First-principles data

Within QSGW with the vertex, TlI-type SnS is found to have a band gap by QSGW with the vertex of 0.78 eV and a least direct gap by QSGW with the vertex of 1.18 eV. Experimentally, SnS (orthorhombic layered Pmcn, Pnma) has a smallest direct gap of 1.29 eV (300 K, polarised photoluminescence). Experimentally, SnS (orthorhombic, Pnma) has a band gap of 1.08 eV (single crystal, 300 K, indirect, optical absorption).
The (2-1-13) surface of akimotoite (MgSiO3) (R-3) was studied in r2SCAN, where its surface energy equals 1.26 J/m².
Within HSE06+D3, Mo1 O12 Te3 Y2 (Pnma) is found to have a magnetic moment of 0.00 μB per atom.
Within HSE06, Ca2ZrO4 (Pbam) is found to have a calculated least direct gap of 5.51 eV, a calculated band gap with spin-orbit coupling of 5.51 eV, a density of 4.22 g/cm³ and an energy above competing phases of -8 meV/atom.
Within r2SCAN, the (101) surface of LaPt2Zn4 (P42/mnm) is found to have a surface energy of 1.31 J/m².
Within r2SCAN, the Ga3 Ir1 Tb1(101) surface (Pnma) is found to have a surface energy of 1.29 J/m².
orthorhombic BaPbO3 was studied in r2SCAN, where its shear modulus equals 40 GPa and its Young's modulus equals 109 GPa.
the Cd1 Sn2 Tb1(212) surface (P4/mmm) was studied in r2SCAN, where its surface energy equals 0.70 J/m².
FeRh6B3 (Cm) was studied in r2SCAN, where its density equals 10.27 g/cm³, its energy above competing phases equals 40 meV/atom, its cohesive energy equals 5.88 eV/atom and its states at Fermi level equals 0.68 per eV per atom.
the Ba5 O6 Y1(131) surface (C2/m) was studied in r2SCAN, where its surface energy equals 0.38 J/m².
the Ba3 N3 Os1(0001) surface (P63/m) was studied in r2SCAN, where its surface energy equals 0.51 J/m².
Within r2SCAN, the (112) surface of HfNiAu (Pnma) (no spin) is found to have a surface energy of 1.77 J/m².
Hf1 Nb1 O4 (C2/m) was studied in G0W0 from r²SCAN (with r²SCAN's spin-orbit coupling added), where its calculated least direct gap by G0W0 with spin-orbit coupling equals 1.95 eV and its calculated excess of the least direct gap over the band gap by G0W0 with spin-orbit coupling equals 0.19 eV.
Ba24 Cr1 O36 Zr5 (P-1) was studied in r2SCAN, where its density equals 6.06 g/cm³, its energy above competing phases equals 61 meV/atom and its cohesive energy equals 5.81 eV/atom.
Within r²SCAN+rVV10, the (102) surface of Mg3ZnTe4 (I-42m) is found to have an ionization energy of 5.91 eV.
Within r²SCAN, against HSE06's band edges, a potassium-on-cadmium substitution in Cd4 S5 Zn1 (R3m) is found to have a defect's donor level, below the conduction-band bottom of 1.48 eV, a defect's acceptor level, above the valence-band top of 0.72 eV, a defect's deepest level, from the nearer band edge of 0.72 eV, a peak of the defect's emission of 1.17 eV and a defect's classical barrier to capture of 0.97 eV.
Ge1 Te4 Zn2 (I-4) was studied in HSE06, where its calculated least direct gap equals 1.22 eV, its calculated band gap with spin-orbit coupling equals 0.86 eV, its density equals 5.56 g/cm³ and its energy above competing phases equals 23 meV/atom.
Bi3 Cl4 O4 Sm1 (P4mm) was studied in HSE06, where its density equals 7.20 g/cm³ and its energy above competing phases equals 9 meV/atom.
NaSr4B3N6 (Im-3m) was studied in r2SCAN, where its volume equals 15.3 Å³ per atom. Experimentally, it has a volume of 15.48 Å³/atom (diffraction).
Within r2SCAN, O1 Ti3 (P312) is found to have a formation energy of -1.52 eV per atom.
Within RPBE, the Fe3 Ga2(0001) surface (R-3m) (slab: large) is found to have an adsorption energy of O by RPBE of -0.106 eV.
Within DD-r²SCANH with spin-orbit coupling, spinel AgIn5S8 is found to have a calculated band gap of 1.24 eV. Measurements on AgIn5S8 (cubic spinel, Fd-3m) find a band gap of 1.8 eV (300 K, direct).
Within r2SCAN, the As4 Ga2 Mg1 Sn1(110) surface (I-42m) is found to have a surface energy of 0.66 J/m².
Zr2CoAl3 (R-3m) (double counting: fixed, kelvin: 600, wavelength: 633) was studied in r²SCAN+DMFT at 600 K with a fixed double counting, paramagnetic, from the conductivity under 0.5 eV, where its plasma energy of the conductivity under 0.5 eV by DMFT equals 4.11 eV.